crystal	symmetry	functional	remark	result	experimental value
hexagonal TiBeSi	P-6m2, #187	r²SCAN	-	average volume per atom 12.6 Å³/atom	-
tetragonal K<sub>3</sub>AgI<sub>4</sub>	P-42<sub>1</sub>c, #114	r2SCAN+rVV10	-	formation energy -1.31 eV/atom	-
tetragonal ZrPtH	P4/nmm, #129	r²SCAN	-	calculated E<sub>g</sub> 0.00 eV	-
hexagonal LiCaAs	P6<sub>3</sub>/mmc, #194	r²SCAN	-	net magnetization 0.00 μB/atom	-
cubic CaCeF<sub>6</sub>	Fm-3m, #225	r²SCAN	-	net magnetization 0.00 μB/atom	-
orthorhombic SrBiCuS<sub>3</sub>	Cmcm, #63	r2SCAN+rVV10	-	net magnetization 0.00 μB/atom	-
tetragonal MgNiBN	P4/nmm, #129	GGA-PBE	-	formation energy -0.62 eV/atom	-
hexagonal Ni<sub>3</sub>In	P6<sub>3</sub>/mmc, #194	r²SCAN	-	density 9.54 g/cm^3; electronic density of states at the Fermi level N(E<sub>F</sub>) 0.91 per eV per atom	-
tetragonal Fe<sub>3</sub>Se<sub>4</sub>	I-42m, #121	HSE06	-	calculated E<sub>g</sub> 1.35 eV	Fe3Se4 (C2/m): band gap 0 eV (metallic, no gap)
monoclinic NaBa<sub>2</sub>LuO<sub>2</sub>(O<sub>2</sub>)<sub>2</sub>	C2, #5	r²SCAN	-	net magnetization 0.00 μB/atom	-
AcRh2P2	I4/mmm	r²SCAN	-	average volume per atom 18.8 Å³/atom	-
FeCrO4(OH)	P-1	r2SCAN+U	-	net magnetization 0.00 μB/atom	-
tetragonal ordered K<sub>0.5</sub>Na<sub>2.5</sub>Bi	I4<sub>1</sub>/amd, #141	r2SCAN+rVV10	-	net magnetization 0.00 μB/atom	-
monoclinic TiNb<sub>2</sub>Os<sub>3</sub>	P2/m, #10	r²SCAN	-	density 14.30 g/cm^3; signed distance to the hull of all other phases (positive above) 27 meV/atom; crystal binding energy relative to isolated atoms 7.39 eV/atom; electronic density of states at the Fermi level N(E<sub>F</sub>) 0.48 per eV per atom	-
rhombohedral Mn<sub>2</sub>Cr<sub>3</sub>MoO<sub>8</sub>	R-3m, #166	r2SCAN+U	the magnetic order is undecided	maximum local moment m<sub>max</sub> 4.04 μ_B; J<sub>s</sub> 0.45 T; energy gain of the FM state over the most stable alternative spin configuration -49.4 meV per magnetic atom	-
B2Mo2Tc	P4/mbm	r²SCAN	-	bulk modulus B<sub>0</sub> 327 GPa	-